DFT results

formula & space group & case & theory & remark & volume [Å³ per atom] & measured \\
\hline
monoclinic KAu3S2 & C2/m & - & PBE & - & 28.1 & - \\
β-tin germanium & - & - & PBEsol & - & 18.4 & Ge (Fd-3m): volume 22.63 Å³/atom (298 K, diffraction) \\
tetragonal scandium tantalate & P-4m2 & under 8 GPa pressure & CHGNet 0.3.0 (machine-learned potential) & - & 10.4 & - \\
rhombohedral CuAc4HgGe2 & R-3m & - & PBEsol & - & 28.4 & - \\
MoReTe4 & P-6m2 & - & LDA & - & 23.9 & - \\
tetragonal Hf2Ni2Sn & P4/mbm & - & PBE & - & 17.0 & - \\
trigonal InGa2As3 & P3m1 & biaxial ε∥ = +0.8%, (10-10) plane & vdW-DF-C09 & - & 25.4 & - \\
orthorhombic CsPbClI2 & Pmmm & under 2 GPa pressure & WC & - & 38.1 & - \\
ZnNiFe4O8 & R3m & - & PBEsol & doubtful: the cells may be in different spin or electronic states, so their differences needn't come from the stated change & 9.5 & - \\
NaMgNdHg & F-43m & +1% uniaxial strain along [001] & PBEsol & not the ground state & 26.1 & - \\
cubic potassium hexachloroniobate(V) & F-43m & biaxial ε∥ = +0.8%, (001) plane & PBE+D3(BJ) & - & 29.6 & - \\
hexagonal NaNbSe2 & P63/mmc & - & PBEsol & - & 19.9 & volume 20.10 Å³/atom (diffraction) \\
tetragonal NiGaZn2 & P4/mmm & biaxial ε∥ = +1.5%, (001) plane & PBE & - & 14.5 & - \\
monoclinic BaGa2As2 & P21/c & biaxial ε∥ = +1.2%, (001) plane & PBE & - & 27.2 & unstrained BaGa2As2 (P21/c): volume 25.62 Å³/atom (200 K, diffraction) \\
bcc iron & Im-3m & biaxial ε∥ = +3%, (001) plane & PBE & - & 11.7 & unstrained Fe (Im-3m): volume 11.77 Å³/atom (300 K, diffraction) \\
ZrS2 & Pca21 & - & PBEsol & - & 19.4 & - \\
rhombohedral ordered In0.5Ga0.5Se & R3m & biaxial ε∥ = +2%, (0001) plane & PBE+D3(BJ) & - & 27.4 & - \\
WMo & Cmmm & - & r²SCAN & - & 15.8 & - \\
body-centered tetragonal protactinium & - & - & PBEsol & - & 23.4 & volume 24.94 Å³/atom (diffraction) \\
PbCdTe2 & R-3m & +0.5% biaxial strain in the (0001) plane & PET-OMat-S (machine-learned potential) & - & 32.2 & - \\
beta-gallium(III) oxide & C2/m & under uniaxial strain of +3% in the [010] direction & PBEsol & - & 10.7 & unstrained Ga2O3 (C2/m): volume 10.44 Å³/atom (273 K, diffraction) \\
orthorhombic Pb2ZrSnO6 & Pmm2 & - & SevenNet-0 (machine-learned potential) & - & 14.7 & - \\
monoclinic ordered Ga0.5In0.5YN2 & P2/m & - & MACE-MPA-0 (machine-learned potential) & - & 13.1 & - \\
monoclinic ordered Ga0.75Al0.25P & Cm & biaxial ε∥ = -1%, (010) plane & PBEsol & - & 19.9 & - \\